Computed values

* Be1 Re3 Si2 V3 (No. 189): DFT (r2SCAN) bulk modulus 264 GPa
* Cs2TlF5 (P4/mmm): hybrid DFT (HSE06) calculated least direct gap 5.13 eV, density 4.62 g/cm³, energy above competing phases -5 meV/atom
* Cl2 Fe2 O5 Sr3 (No. 139): r2SCAN+U largest atomic moment 3.76 μB, magnetisation 0.00 T, lead of parallel spins over the best other order -298 meV per magnetic atom [experiment: ordered moment 4.4 μB (for Fe, at a low temperature, by neutron diffraction, on a powder)]
* Cl1 Li1 O4 (No. 2): r2SCAN+rVV10 volume 12 Å³ per atom [experiment: Cl1 Li1 O4 (Pnma): volume 11.91 Å³/atom (173 K, diffraction)]
* Co2 Ge1 Nb2 Si1 (No. 160): hybrid DFT (HSE06) calculated least direct gap 1.74 eV
* As2 F7 Mn2 Y3 (No. 99): r2SCAN+U largest atomic moment 4.19 μB, magnetisation 0.00 T, lead of parallel spins over the best other order -331 meV per magnetic atom
* C15b AuBe<sub>5</sub>: DFT (r2SCAN) shear modulus 131 GPa, Young's modulus 302 GPa
* Ta3MoB4 (Pmm2): DFT (r2SCAN) volume 11 Å³ per atom
* Au1 Sb2 Y1 (No. 129): DFT (r2SCAN) volume 24 Å³ per atom
* Heusler Ru<sub>2</sub>TaGa (No. 225): DFT-PBE volume 15 Å³ per atom
* Br1 Sc1 Se2 Sn1 (No. 62): DFT-PBE formation energy -1.2 eV per atom
* Pt1 Sc1 Sn1 (No. 189): DFT (r2SCAN) bulk modulus 130 GPa
* As2 Ca1 Cu2 Mg1 (No. 129): hybrid DFT (HSE06) calculated least direct gap 0.40 eV, density 5.20 g/cm³, energy above competing phases 50 meV/atom
* Li11 N5 Sr2 (No. 65): DFT (r2SCAN) formation energy -0.5 eV per atom
* Cs2 Cu2 Se4 Zr1 (No. 21): r2SCAN+rVV10 bulk modulus 32 GPa
* FeO (I-4m2): r2SCAN+U density 4.98 g/cm³, energy above competing phases 69 meV/atom [experiment: FeO (Fm-3m): density 5.75 g/cm³]
* Ba2BeH6 (I-42m): DFT (r2SCAN) density 3.24 g/cm³, cohesive energy 2.88 eV/atom
* Li5VF8 (Cmmm): r2SCAN+U volume 10 Å³ per atom
* P3O5F3 (P1): r2SCAN+D4 formation energy -2.3 eV per atom
* Cl3 H3 I1 P1 (No. 2): r2SCAN+D4 density 2.60 g/cm³, energy above competing phases 121 meV/atom
* Br6 Li1 Tl3 (No. 225): r2SCAN+rVV10 net magnetic moment 0.0 μB per atom
* double perovskite Sr<sub>2</sub>CrSbO<sub>6</sub> (No. 87): PBEsol+DMFT at 600 K magnetic ions' share of the states at the poorer edge of the gap by DMFT, taken as 0 if there is no gap or a wide band sets it 64 %, mean lasting moment of the Cr atoms by DMFT 2.9 μB
* Hg2 K2 O3 (No. 59): DFT (r2SCAN) formation energy -0.9 eV per atom
* SrBi2Te4 (R-3m): hybrid DFT (HSE06) calculated band gap 1.3 eV
* Fe2 Na1 O4 (No. 2), double counting: following, kelvin: 600: PBEsol+DMFT at 600 K magnetic ions' share of the states at the poorer edge of the gap by DMFT, taken as 0 if there is no gap or a wide band sets it 43 %
* As2 Rb1 Si2 (No. 12): DFT (r2SCAN) formation energy -0.4 eV per atom
* Al1 Cu1 P2 Se6 (No. 163): r2SCAN+rVV10 volume 22 Å³ per atom
* CeCuGe (P63/mmc): DFT (r2SCAN) volume 21 Å³ per atom [experiment: volume 21.15 Å³/atom (diffraction)]
* Ta5Ni4P4 (I4/m), element: Ni, temperature: 1600, vacancies: 2: PET-MAD, by classical dynamics (remark: an upper limit) log10 of Ni's tracer diffusion coefficient (or its upper limit) at 1600 K with 2% of its sites empty, in dynamics under a universal potential -8.07 cm²/s
* CuMn2Cr2O8 (Imm2): DFT (r2SCAN) formation energy -1.9 eV per atom
* Mn2GeO6 (P21): DFT (r2SCAN) formation energy -1.9 eV per atom
* TiC (P63/mmc): DFT (r2SCAN) density 4.76 g/cm³, energy above competing phases 232 meV/atom, cohesive energy 6.90 eV/atom, states at Fermi level 0.19 per eV per atom [experiment: TiC (fcc, Fm-3m): density 4.93 g/cm³; TiC (rock salt, Fm-3m): cohesive energy 7.3 eV per atom]